Simulation summary

PBE0 predicts that GeF3 (P2_1/m) has a magnetic moment per atom of 0.00 Bohr magnetons per atom. DFT-PBE gives Li2Zn3Si (P63/mmc) a formation energy per atom of -0.16 eV per atom. HSE06+D3 gives cadmium sulfide (CdS) (R3m) a theoretical lowest direct bandgap of 2.12 eV and a mass density of 5.03 g/cm³. When CdS (hexagonal, P63mc) is measured, the density is 4.8 g/cm³. When CdS (wurtzite, P63mc) is measured, the band gap is 2.42 eV (at Γ). DFT-r2SCAN gives SrCd2Bi2 (P-3m1) a mass density of 7.41 g/cm³, an energy relative to competing phases of -33 meV per atom, a cohesive energy of 2.20 eV per atom and a D(EF) of 0.03 per eV per atom. DFT-PBEsol gives Ba3WO3N2 (I4cm) (temperature: 300) a proportion of heat-carrying phonon scattering caused by 4-phonon interactions at 300 K (Peierls-Boltzmann equation, DFT-PBEsol) of 22 % and a Λ50 (PBEsol phonon BTE, 300 K) of 7.0 nm. DFT-r2SCAN gives Bi2Pd (Fm-3m) a mass density of 11.05 g/cm³, an energy relative to competing phases of -15 meV per atom, a cohesive energy of 3.10 eV per atom and a D(EF) of 0.35 per eV per atom. In experiments on Bi2Pd (froodite, C2/m), the density is 11.5 g/cm³ (synthetic, measured). r2SCAN+rVV10 predicts that NaKSO4 (P3m1) has a formation energy per atom of -2.04 eV per atom. G0W0@r2SCAN gives NiBa2H6 (C2/m) a theoretical Eg,dir − Eg (G0W0, no excitonic effects) of 0.07 eV. DFT-r2SCAN gives KMo2S4 (C2/m) a formation energy per atom of -1.06 eV per atom. r2SCAN+rVV10 predicts that wolframite-type InVO4 (P2/c) has a mass density of 5.85 g/cm³, an energy relative to competing phases of 29 meV per atom and a cohesive energy of 5.45 eV per atom. Experimentally, InVO4 (phase not stated) has a density of 4.61 g/cm³ (crystalline phase). r2SCAN with the coupling to phonons predicts that IrTcZr2 (Fm-3m) has a Sommerfeld constant γ from r2SCAN of 2.34 mJ/(mol K²). r2SCAN+rVV10 gives Sr3SbI3 (Pm-3m) a formation energy per atom of -1.75 eV per atom. DFT-HSE06 gives La2PbSe4 (I-42d) a theoretical band gap Eg of 2.40 eV. Experiment gives La2PbSe4 (I-43d) a band gap of 1.26 eV (p-type). DFT-PBEsol predicts that Pt2MgSc (Fm-3m) has a theoretical band gap Eg of 0.00 eV. DFT-HSE06 gives LuSeO3F (P2_1/m) a low-frequency dielectric constant of 7.4. r2SCAN+rVV10 predicts that kalicinite (potassium bicarbonate) has a volume per atom of 12.1 Å³ per atom. As measured, it has a volume of 12.78 Å³/atom (diffraction). PBEsol, quasi-harmonic to first order gives GaFe4B4 (Immm) an average linear thermal expansion coefficient at 300 K (PBEsol) of 8.2 ×10⁻⁶ K⁻¹, an average linear thermal expansion coefficient from 300 to 1000 K calculated with PBEsol of 9.8 ×10⁻⁶ K⁻¹, a mode-averaged Grüneisen parameter at 300 K calculated with the PBEsol functional of 1.58 and a PBEsol temperature derivative of pressure at constant volume at 300 K of 5.93 MPa/K. r2SCAN+rVV10 predicts that Mg2SbI (R-3m) has an electron effective mass m* of 0.24 mₑ. DFT-r2SCAN predicts that Pb2K2Ge2O7 (R-3m) has a volume per atom of 19.1 Å³ per atom. DFT-r2SCAN gives La3Y4Pd2Ag3 (P4/mmm) a volume per atom of 25.7 Å³ per atom. a fit to the RPA's screening (on r2SCAN's bands) predicts that vacancy-ordered double perovskite cesium hafnium chloride has a screening parameter of 1.28 Å⁻¹. DFT-PBEsol gives Sn4As3 (R-3m) a line resistivity at 8 nm linewidth and 300 K (square cross-section) of 29.3 μΩ cm. Boltzmann equation in PET-OMat, on a structure that the potential relaxed and DFT didn't predicts that HoLaO2Te (I4mm) (temperature: 300) has a mean phonon thermal conductivity κph at 300 K from the Peierls-Boltzmann equation with a learned interatomic potential of 6.71 W m-1 K-1, a BTE-calculated κ_latt in the direction of easiest heat flow at 300 K (ML interatomic potential) of 8.80 W m-1 K-1, a smallest principal value of the MLIP-based BTE lattice thermal conductivity tensor at 300 K of 2.53 W m-1 K-1, a κph anisotropy ratio (max/min, 300 K, MLFF + BTE) of 3.48, a direction-averaged LTC in the isotopically pure limit at 300 K (MLP-based phonon BTE) of 6.77 W m-1 K-1 and an average phonon linewidth as a percentage of frequency at 300 K from a BTE calculation with a machine learning potential (MLP) of 1.7 %. r2SCAN+rVV10 gives SnPo (R-3m) a formation energy per atom of -0.16 eV per atom. DFT-r2SCAN gives CoCuBe2 (P4/mmm) a formation energy per atom of -0.18 eV per atom. DFT-r2SCAN predicts that AuLiC2 (P-6m2) has a formation energy per atom of 0.18 eV per atom. DFT-r2SCAN predicts that thallium indium disulfide (TlInS2) (R-3m) has a theoretical lowest direct bandgap of 1.61 eV. Measurements on TlInS2 (layered, C2/c) find a smallest direct gap of 2.58 eV (10 K, absorption and reflection spectroscopy). GW (G0W0@r2SCAN) predicts that orthorhombic TiY2O5 (start: r²SCAN) has a theoretical band gap Eg of 5.79 eV. DFT-r2SCAN gives Ga2GeTe (P-4m2) a magnetic moment per atom of 0.00 Bohr magnetons per atom. r2SCAN, from the optical spectrum gives AlRh2Si (Fm-3m) a plasma frequency of the conduction electrons of 5.39 eV. r2SCAN+rVV10 predicts that Cs2NaBiCl6 (Fm-3m) has a low-frequency dielectric constant of 8.8. vdW-DF3-opt2 predicts that ordered Ba0.125Ca0.875BrF (P4mm) has a volume per atom of 20.3 Å³ per atom.